Simulation summary

* In4AsP3 (#221), uniaxial [110] strain of +1%: DFT-r2SCAN average volume per atom 21 Å3/atom
* Ba2CaTe3 (#164): LMBJ mh* (harmonic average over directions) 0.506 mₑ
* MgRuPdIn (#216), ε_biax = -0.8% in the (111) plane: DFT-HSE06 average volume per atom 16 Å3/atom
* monoclinic indium vanadate (#12): DFT-PBEsol average volume per atom 14 Å3/atom; vs lab value: InVO4 (Cmcm): volume 13.53 Å³/atom (diffraction)
* Sc2Rh2Zn (Immm): DFT-r2SCAN λep 0.392, electron mean free path (EMFP) at 300 K 6.397 nm
* Hg3As2I2 (C2/m): r2SCAN+D3(BJ) average volume per atom 31 Å3/atom
* Au2AgZn (#123), at 3 gigapascals: DFT-PBEsol (remark: without LO-TO splitting) highest Γ-point phonon frequency 187 cm^-1
* Rb2NaAgTiSe4 (#21), at 4 gigapascals: DFT-PBEsol lowest optical-branch frequency at the BZ center (negative for an imaginary mode) 19.59 cm^-1
* Cu2InGaSe2Te2 (#5), ε_biax = -1.5% in the (001) plane: r2SCAN+rVV10 calculated minimum direct energy gap 0.324 eV
* In3AlAs4 (#160): DFT-r2SCAN cell length a 4.241 Å, unit cell dimension c 41.62 Å, ρ 5.156 g/cm^3, mean NN distance 2.568 Å, shortest bond length from In to its first coordination sphere 2.618 Å, maximum first-shell bond length around indium 2.655 Å
* infinite-layer SrCuO2, ε_biax = -1.6% in the (001) plane: optPBE-vdW lowest optical-branch frequency at the BZ center (negative for an imaginary mode) 144.1 cm^-1
* InHfF5 (#44): vdW-DF CBM effective mass 0.64 mₑ
* TaTiHf4Si4 (#83): DFT-PBEsol average volume per atom 17 Å3/atom
* La2Zn3 (#164): DFT-PBEsol average volume per atom 22 Å3/atom
* VMo2AlC2 (#194): SevenNet-0 (machine-learned potential) B0 207 GPa
* Ba2TeI2 (#166): DFT-HSE06 calculated minimum direct energy gap 3.736 eV